formula  symmetry  functional  mean atomic volume [Å^3/atom]  lab value
Ba3Zn2SnPb3  Cm  PET-OMAD-S (machine-learned potential)  31.4  -
Ta3Pt4  I4/mmm  PET-OMAD-S (machine-learned potential)  16.2  -
Mo2Mn3Fe  R-3m  PET-OMat-S (machine-learned potential)  12.3  -
TaGaOCl4  C2  rVV10  23.1  -
ordered In0.75Ga0.25P  Pm-3m  r²SCAN  19.9  -
MoRu4Al3  I4/mmm  PBEsol  13.5  -
Hf2Ni3Cu4  C2/m  PBEsol  12.8  -
HfWS4  P2_1  PET-MAD-S 1.6 (machine-learned potential)  18.3  -
LuPt5As  P4/mmm  PET-MAD-S 1.6 (machine-learned potential)  16.8  -
YPd2Au8  C2/m  PET-OMAD-S (machine-learned potential)  17.1  -
Mg2Pd3Sb  C2/m  MACE-MPA-0 (machine-learned potential)  16.8  -
Bi4SnSiO10  Cm  MACE-MPA-0 (machine-learned potential)  15.7  -
Ga4N3P  Pm  r²SCAN  13.4  -
Co4NiCu2  C2/m  r²SCAN  11.0  -
Bi4MoWO12  Cm  PET-OMat-S+D3(BJ) (machine-learned potential)  14.0  -
ordered Ta0.2Nb0.8  I4/m  PBEsol  17.5  -
Mn3FeB4  Pm  r²SCAN  8.3  -
Tl2CdGeSe4  I-42m  rev-vdW-DF2  28.0  -
Ca2PtSi  P21/m  HSE06  24.7  -
BeZnTe2  Pmc21  PBEsol+D3(BJ)  23.9  -
LaTiO3  C2/m  MACE-MPA-0 (machine-learned potential)  15.3  LaTiO3 (Pm-3m): volume 12.05 Å³/atom (diffraction)
MgSeO4  I-4  PBEsol  18.6  -
Na4LiRuO4  C2  SevenNet-0 (machine-learned potential)  13.9  -
TiMn3Co4  Im-3m  PET-OMat-S (machine-learned potential)  12.0  -